Computed values

Compound, Space group, Functional, Remark, Result, expt.
V2WO6, P42/mnm, r2SCAN+U, -, largest atomic moment 1.51 μB; magnetisation 0.00 T; lead of parallel spins over the best other order -20 meV per magnetic atom, "ordered moment = 0.9 μB (for V, neutron powder diffraction)"
MnGeO4, P4/m, r²SCAN, -, largest atomic moment 2.49 μB; magnetisation 0.00 T; lead of parallel spins over the best other order -21 meV per magnetic atom, -
Sn3Ti4FeO16, Cmmm, r2SCAN+U, -, largest atomic moment 3.40 μB; magnetisation 0.00 T; lead of parallel spins over the best other order -19 meV per magnetic atom, -
Ni4ZrAs2, P4_2/mnm, r²SCAN, the magnetic order is undecided, largest atomic moment 0.13 μB; magnetisation 0.07 T; size of the spin polarisation at Fermi level 9 %; lead of parallel spins over the best other order 1 meV per magnetic atom, -
Zr3CoSi3, C2/m, r²SCAN, -, largest atomic moment 0.92 μB; magnetisation 0.00 T; size of the spin polarisation at Fermi level 0.00 %; lead of parallel spins over the best other order -13 meV per magnetic atom, -
Hf2CrN4, Pbam, r²SCAN, -, largest atomic moment 1.92 μB; magnetisation 0.31 T; size of the spin polarisation at Fermi level 100 %; lead of parallel spins over the best other order 80 meV per magnetic atom, -
ScLaGe, P-62m, r²SCAN, -, largest atomic moment 0.65 μB; magnetisation 0.30 T; size of the spin polarisation at Fermi level 90 %; lead of parallel spins over the best other order 14 meV per magnetic atom, -
MgEu4C3P2, I-4m2, r²SCAN, the magnetic order is undecided, largest atomic moment 6.82 μB; magnetisation 1.59 T; size of the spin polarisation at Fermi level 100 %; lead of parallel spins over the best other order 2 meV per magnetic atom, -
HfFe2B4, Immm, r²SCAN, the magnetic order is undecided, largest atomic moment 2.50 μB; magnetisation 0.90 T; size of the spin polarisation at Fermi level 7 %; lead of parallel spins over the best other order 3 meV per magnetic atom, -
Ta2Al2FeMn3N8, Pc, r²SCAN, -, largest atomic moment 3.82 μB; magnetisation 0.06 T; lead of parallel spins over the best other order -192 meV per magnetic atom, -
ZrCu2Ce6O16, Fddd, r2SCAN+U, -, largest atomic moment 0.61 μB; magnetisation 0.00 T; lead of parallel spins over the best other order -1 meV per magnetic atom, -
TaCr11Ca12O48, C222, r2SCAN+U, the magnetic order is undecided, largest atomic moment 0.17 μB; magnetisation 0.01 T; lead of parallel spins over the best other order 0.0 meV per magnetic atom, -
Sn8Ti13N7, R-3m, r²SCAN, the magnetic order is undecided, largest atomic moment 0.08 μB; magnetisation 0.03 T; size of the spin polarisation at Fermi level 2 %; lead of parallel spins over the best other order 0.0 meV per magnetic atom, -
Nb20Cs4S41, R3m, r2SCAN+rVV10, the magnetic order is undecided, largest atomic moment 0.37 μB; magnetisation 0.00 T; size of the spin polarisation at Fermi level 0.00 %; lead of parallel spins over the best other order -12 meV per magnetic atom, -
Al3MnZr5, P6_3/mcm, r²SCAN, -, largest atomic moment 0.21 μB; magnetisation 0.00 T; size of the spin polarisation at Fermi level 0.00 %; lead of parallel spins over the best other order -4 meV per magnetic atom, -
GaZr2Sc, P4/mmm, r²SCAN, the magnetic order is undecided, largest atomic moment 0.25 μB; magnetisation 0.00 T; size of the spin polarisation at Fermi level 0.00 %; lead of parallel spins over the best other order -2 meV per magnetic atom, -